DFT results

We ran r²SCAN on TiV2Mn4Ga [I4/mmm] and found that its largest atomic magnetic moment is 2.54 μB, its volume magnetization μ0M is 0.40 T and its magnitude of the spin polarization at the Fermi level is 20 %.
When Mo3GaC2 [P63/mmc] is calculated with r²SCAN, the volumetric mass density is 8.71 g/cc, the decomposition energy ΔEd (compound minus competing phases) is 65 meV per atom, the cohesive energy Ec is 5.93 eV/atom and the electronic density of states at the Fermi level N(EF) is 0.46 per eV per atom.
We ran r2SCAN+U+rVV10 on F6 Pt1 S1 Ti1 [C2221] and found that its volumetric mass density is 5.31 g/cc and its decomposition energy ΔEd (compound minus competing phases) is 19 meV per atom.
When Na2HfSiO5 [P21/c] (no spin) is calculated with r²SCAN, the volume is 12 Å3/atom.
When Ba1 Hf1 Sn1 Te5 [I4/mmm] is calculated with r²SCAN (remark: the magnetic order is undecided), the largest atomic magnetic moment is 0.16 μB, the volume magnetization μ0M is 0.01 T, the magnitude of the spin polarization at the Fermi level is 33 % and the energy change from FM to the most stable non-FM ordering is 3 meV per magnetic atom.
When Ge1 Mn2 O6 W1 [P21/c] is calculated with r2SCAN+U, the volumetric mass density is 7.35 g/cc and the decomposition energy ΔEd (compound minus competing phases) is 112 meV per atom.
When Ca9 Li2 N4 Ni2 Pd5 [Pmm2] (compare: mixture) is calculated with LDA against the same mixture relaxed again, the LDA decomposition energy (compound minus competing-phase mixture) is 78 meV per atom.
When the Al1 Mg2 Rh5 V2 (0001) surface [R-3m] is calculated with r²SCAN, the surface energy σ is 1.4 J/m².
When Ba2 C2 O6 [C2/m] is calculated with r²SCAN, the volume is 16 Å3/atom. When Ba2 C2 O6 (Pnma) is measured, the volume is 15.23 Å³/atom (diffraction).
We ran r²SCAN on Mn8 Sn5 Ti7 [P4/m] and found that its shear modulus G is 38 GPa and its E is 98 GPa.
When Bi1 Cr2 O5 [P21/c] is calculated with r²SCAN, the shear modulus G is 69 GPa and the E is 179 GPa.
When Be2 Ga1 Ge1 La2 [P63mc] is calculated with r²SCAN, the shear modulus G is 53 GPa and the E is 129 GPa.
We ran r²SCAN on Cu3InO6 [Cm] and found that its volume is 12 Å3/atom.
We ran r2SCAN+rVV10 on MgSbTe [P-3m1] and found that its net spin moment is 0.0 μ_B/atom.
When BaC2O4·H2O [C2/m] is calculated with r2SCAN+rVV10, the volumetric mass density is 3.54 g/cc, the decomposition energy ΔEd (compound minus competing phases) is 40 meV per atom and the cohesive energy Ec is 5.39 eV/atom.
We ran r2SCAN+U on Mg1 O2 V1 [Fd-3m] (remark: not an altermagnet) and found that its degree of spin polarisation of a current flowing in the best direction is 0.00 %, its maximum altermagnetic splitting ΔE_max is 0.00 eV and its mean altermagnetic band splitting is 0.000 eV.
We ran r2SCAN+rVV10 on O7 Sn2 W1 [P21] and found that its volume is 12 Å3/atom.
When Cr2 I2 S1 Se1 [P21/m] (transition: Curie) is calculated with HSE06 fit to orders, the mean-field TC from exchange constants fitted to HSE06 energies of magnetic configurations is 310 K, the paramagnetic Curie temperature θp by energy-mapping analysis with HSE06 is 309 K, the width of the magnon spectrum from mapping HSE06 energies of magnetic orders onto a spin model is 79 meV and the spin-wave stiffness constant from a fit to HSE06 energies of magnetic configurations is 90 meV Å².
We ran r²SCAN on N5 Nb1 W1 Zr1 [P-1] and found that its formation enthalpy is -1.0 eV/atom.
We ran r²SCAN on the Li1 N3 Si2 (111) surface [Pbcn] and found that its surface energy σ is 2.2 J/m².
When ScGa5As [Pmmm] is calculated with r²SCAN, the formation enthalpy is -0.4 eV/atom.
When As1 P3 Th5 [Cm] is calculated with HSE06, the volume is 27 Å3/atom.
When Ca5 O6 Zn1 [C2/m] is calculated with AFQMC on cohesion (with the RPA's size correction), the AFQMC atomization energy per atom is 5.16 eV/atom and the relative correlation contribution to the cohesive energy is 34 %.
When Li3 Ni2 Sc1 [P4/mmm] is calculated with r²SCAN, the formation enthalpy is -0.1 eV/atom.
We ran r²SCAN on As1 Fe1 Pd1 [P21/m] and found that its formation enthalpy is -0.2 eV/atom.
When Ca6 Li1 Ni3 O12 [R32] (double counting: following, kelvin: 600) is calculated with r2SCAN+DMFT at 600 K, paramagnetic, the largest persistent on-site moment along one axis in the paramagnetic DMFT solution is 2.72 μB and the max. local √⟨m_z²⟩ (DMFT) is 2.77 μB.
We ran r²SCAN on C1 K1 N1 [R3m] and found that its formation enthalpy is -0.3 eV/atom. Experiment gives C1 K1 N1 (Fm-3m) a formation enthalpy of -113 kJ/mol (298 K).
We ran r2SCAN+rVV10 on Mo1 Se1 [Pnma] and found that its volumetric mass density is 8.78 g/cc, its decomposition energy ΔEd (compound minus competing phases) is 395 meV per atom, its cohesive energy Ec is 4.52 eV/atom and its electronic density of states at the Fermi level N(EF) is 0.68 per eV per atom.
We ran r²SCAN on the Hf1 Ti2 (30-31) surface [P6/mmm] and found that its surface energy σ is 2.2 J/m².
When Cu1 Fe1 O5 Sr1 Y1 [P4mm] is calculated with r2SCAN+U, the volumetric mass density is 5.58 g/cc and the decomposition energy ΔEd (compound minus competing phases) is 10 meV per atom.
When Co1 N3 Sr4 [Cmmm] is calculated with r²SCAN, the net spin moment is 0.0 μ_B/atom.
We ran r²SCAN on AlSi6 [R-3m] and found that its volumetric mass density is 2.16 g/cc, its decomposition energy ΔEd (compound minus competing phases) is 203 meV per atom, its cohesive energy Ec is 4.31 eV/atom and its electronic density of states at the Fermi level N(EF) is 0.20 per eV per atom.